First-principles data

- Li₂H₄TeO₆ (C2/m): DFT-HSE06 calculated band gap 4.8 eV
- Sn₉Ca₄Te₁₃ (I4/m): DFT-HSE06 calculated band gap 1.0 eV
- ordered Cd₀.₇₅Zn₀.₂₅Te (I4̄2m): r2SCAN+rVV10 calculated band gap 1.3 eV
- Co2AlSi3 (Pn-3m): DFT-r2SCAN calculated band gap 0.0 eV
- SrY2Se4 (Pnma): DFT-HSE06 calculated band gap 2.2 eV
- Li4Rh4Pd8Ge3Si3 (C2/m): r2SCAN+rVV10 calculated band gap 0.0 eV
- lithium dihydrogen arsenate (C2/m): r2SCAN+D4 calculated band gap 3.5 eV
- thallium difluorophosphate (Cmcm): DFT-HSE06 calculated band gap 5.3 eV
- TlHo₃As₄O₁₆ (P4̄m2): DFT-HSE06 (remark: 4f levels left out) calculated band gap 3.9 eV
- Be2TeSe (P41212): DFT-HSE06 calculated band gap 3.0 eV
- BiPb₂KSe₂S₂ (R3̄m): r2SCAN+rVV10 calculated band gap 1.1 eV
- LiInO2 (C2/m): DFT-HSE06 calculated band gap 3.5 eV; vs measured: LiInO2 (tetragonal, I41/amd): band gap = 4.0 eV (powder, UV-vis diffuse reflectance)
- Sm₂CsAsS₂ (P3̄m1): DFT-HSE06 (remark: 4f levels left out) calculated band gap 1.2 eV
- GaAl4N5 (P21): TASK calculated band gap 5.2 eV
- Ba3PtZrSe2S4 (Cc): DFT-r2SCAN calculated band gap 1.7 eV
- barium hexafluorostannate (R3̄): DFT-HSE06 calculated band gap 7.8 eV
- Ta₃HgCaTl₃O₁₄ (C2/c): r2SCAN+rVV10 calculated band gap 1.4 eV
- Be₂ZnS₃ (Cmc2₁): r2SCAN+rVV10 calculated band gap 4.1 eV
- CsB₃H (I4/mmm): DFT-HSE06 calculated band gap 1.1 eV
- BeCuAgSiTe₄ (I4̄): DFT-HSE06 calculated band gap 0.8 eV
- VPd₇Zn₇KF₄₈ (P1): r2SCAN0 calculated band gap 4.3 eV
- GaSi3Se (R3m): HSE06+D3 calculated band gap 0.0 eV
- WTa₂Ga₉Ca₈CsSi₆O₄₂ (C2): r2SCANh calculated band gap 4.6 eV
- LaSrAsTe (R3m): HSE06+D3 calculated band gap 1.2 eV